Computed values

Task: estimate the r2SCAN meta-GGA result for orthorhombic Co5O9 in Immm, No. 71.
Answer: net magnetic moment 0.3 μB per atom

Task: estimate the r²SCAN+U result for cubic F6FeTl3 in Fm-3m, No. 225.
Answer: net magnetic moment 0.0 μB per atom

Q: What does r2SCAN meta-GGA give for tetragonal Cd4NaPt3 in P4/mmm, No. 123?
A: The net magnetic moment is 0.0 μB per atom.

Q: What does r²SCAN+rVV10 give for CrTe3 in R-3?
A: The net magnetic moment is 0.0 μB per atom.

Task: estimate the r²SCAN+rVV10 result for cubic CaMn7O12.
Answer: net magnetic moment 1.4 μB per atom

Q: What does r2SCAN meta-GGA give for tetragonal PSiTi in P4/nmm, No. 129?
A: The net magnetic moment is 0.0 μB per atom.

Task: estimate the r²SCAN+rVV10 result for Cs3W2I9 in R3m.
Answer: net magnetic moment 0.3 μB per atom

Q: What does r2SCAN meta-GGA give for orthorhombic F7FeGeNa in Imma, No. 74?
A: The net magnetic moment is 0.0 μB per atom.

Q: What does DFT (PBE) give for tetragonal scandium orthoarsenate in I4_1/a, No. 88?
A: The net magnetic moment is 0.0 μB per atom.

Q: What does r²SCAN+rVV10 give for monoclinic Cs2F4Pd in C2/m, No. 12?
A: The net magnetic moment is 0.0 μB per atom.

Task: estimate the r²SCAN+rVV10 result for monoclinic Cs2H2O11S3 in C2, No. 5.
Answer: net magnetic moment 0.0 μB per atom

Task: estimate the DFT (PBE) result for rhombohedral Au3Dy2In2Pt in R3m, No. 160 (remark: 4f moments left out).
Answer: net magnetic moment 0.0 μB per atom

Experimentally, BaFeO3 (Pm-3m) has a saturation moment per atom of 0.7 μB (cubic perovskite, powder, in a saturating field, magnetisation).
Task: estimate the r²SCAN+U+rVV10 result for cubic BaFeO3 in Pm-3m, No. 221.
Answer: net magnetic moment 0.8 μB per atom

Q: What does r²SCAN+U give for rhombohedral Ca3Ni4O8 in R-3m, No. 166?
A: The net magnetic moment is 0.0 μB per atom.

Task: estimate the r2SCAN meta-GGA result for orthorhombic AuBiGa in Cmce, No. 64.
Answer: net magnetic moment 0.0 μB per atom

Task: estimate the r²SCAN+U+rVV10 result for monoclinic Br5MnTi in C2/m, No. 12.
Answer: net magnetic moment 0.0 μB per atom

Task: estimate the r2SCAN meta-GGA result for hexagonal B3Re6V in P6_3mc, No. 186.
Answer: net magnetic moment 0.0 μB per atom

Task: estimate the r²SCAN+rVV10 result for BaSc2ZrSe6 in R-3.
Answer: net magnetic moment 0.0 μB per atom

Q: What does r²SCANh give for orthorhombic CuLi3O2 in Cmme, No. 67?
A: The net magnetic moment is 0.0 μB per atom.

Task: estimate the r²SCAN+rVV10 result for PoTe in P3221.
Answer: net magnetic moment 0.0 μB per atom

Q: What does r²SCAN+U give for tetragonal Mg4O5V in I4/m, No. 87?
A: The net magnetic moment is 0.0 μB per atom.

Q: What does DFT (PBE) give for orthorhombic Hf2O6PbSr in Pmn2_1, No. 31?
A: The net magnetic moment is 0.0 μB per atom.

Task: estimate the r²SCAN+U+rVV10 result for monoclinic Br2Cl7Fe2Rb3 in C2/m, No. 12.
Answer: net magnetic moment 0.0 μB per atom

Task: estimate the r2SCAN meta-GGA result for NbPb8Se in P-3m1.
Answer: net magnetic moment 0.0 μB per atom

Task: estimate the r²SCAN+rVV10 result for CuNb3Se6 in P-62m (remark: the magnetic order is undecided).
Answer: net magnetic moment 0.1 μB per atom

Q: What does r2SCAN meta-GGA give for orthorhombic CrPt2W in Pmm2, No. 25?
A: The net magnetic moment is 0.0 μB per atom.

Q: What does r²SCAN+rVV10 give for defect chalcopyrite mercury selenogallate?
A: The net magnetic moment is 0.0 μB per atom.

Task: estimate the r2SCAN meta-GGA result for Na2LaAcO4 in P21/m.
Answer: net magnetic moment 0.0 μB per atom

Task: estimate the PBE0 result for orthorhombic AcNbO4 in Cmc2_1, No. 36.
Answer: net magnetic moment 0.0 μB per atom

Q: What does r2SCAN meta-GGA give for rhombohedral BeO3Si in R-3c, No. 167?
A: The net magnetic moment is 0.0 μB per atom.

Q: What does r2SCAN meta-GGA give for orthorhombic trinickel boride in Pnma, No. 62?
A: The net magnetic moment is 0.0 μB per atom.

Q: What does r2SCAN meta-GGA give for cubic Os3Pa4U in Im-3m, No. 229?
A: The net magnetic moment is 0.2 μB per atom.